Simulation summary

M-YTaO4 in C2/c, No. 15 by r²SCAN → lattice parameter a 6.989 Å, lattice constant b 10.97 Å, c-axis lattice parameter 5.059 Å, D_calc 7.535 g cm⁻³, average nearest-neighbor distance 1.960 Å, lattice parameter β (conventional cell) 130.6 degrees [measured: b = 10.922 Å (powder X-ray diffraction, on the paper's own axes); YTaO4 (phase not stated): density 7.5 g/cm³ (Nb-activated phosphor)]
Li2Zn2SbP in P-4m2, No. 115 by HSE06@PBE → calculated Eg 0.92 eV